First-principles data

When LuCoIrGe2 (I-4m2) (-0.75% biaxial strain in the (001) plane) is calculated with PBEsol+DMFT, the calculated band gap E_g is 0.00 eV. When MgCdHg2S4 (Cm) is calculated with MACE-MPA-0 (machine-learned potential), the lowest zone-centre optic mode frequency (negative when imaginary) is 27.94 cm⁻¹. When BaSrPd2Zn2 (P-3m1) is calculated with DFT-PBEsol, the E_f is -0.49 eV/atom. When HfGeP (P4/nmm) is calculated with DFT-HSE06, the calculated band gap E_g is 0.00 eV. When Pb5S2Se3 (Immm) is calculated with DFT-r2SCAN (remark: doubtful), the harmonic average of the effective mass of holes over crystal directions is 0.141 m₀. We ran PET-OMat-S (machine-learned potential) on bcc tantalum metal (+2% uniaxial strain along [001]) and found that its cell volume per atom is 18.3 Å3/atom. In the lab, unstrained Ta (Im-3m) shows a volume of 18.01 Å³/atom (diffraction). We ran SevenNet-l3i5 (machine-learned potential) on La2SeSHF (P-6m2) (2 + 2 superlattice) and found that its elastic stiffness c44 is 34.85 GPa, its Poisson's ratio (Voigt–Reuss–Hill average) is 0.288, its longitudinal wave velocity of the polycrystalline aggregate is 4.686 km/s, its v_t (polycrystal) is 2.558 km/s and its Θ_D (elastic) is 313.8 K. When Cu2TlBSe4 (I-4) is calculated with r2SCAN0, the cell volume per atom is 20.8 Å3/atom. We ran RPA@r2SCAN on TaW2Ru (F-43m) and found that its E_f is -0.05 eV/atom. We ran DFT-r2SCAN on LaInSe2 (P2_1) and found that its cell volume per atom is 27.5 Å3/atom. When MgZn2O3 (I-4m2) (-2.25% biaxial strain in the (110) plane) is calculated with DFT-PBEsol (remark: without LO-TO splitting), the highest Γ-point phonon frequency is 579 cm⁻¹. We ran PET-OMat-S (machine-learned potential) on WNiIrRh (I-4m2) and found that its cell volume per atom is 13.8 Å3/atom.